Computed values

MgSiF₆ (I4/m, no. 87) was studied in r2SCAN, where its volume equals 11.9 Å³ per atom.
Within r2SCAN+rVV10, Eu2GeSe4 (P21) is found to have a volume of 27.2 Å³ per atom. Experimentally, Eu2GeSe4 (P21) has a volume of 28.02 Å³/atom (diffraction).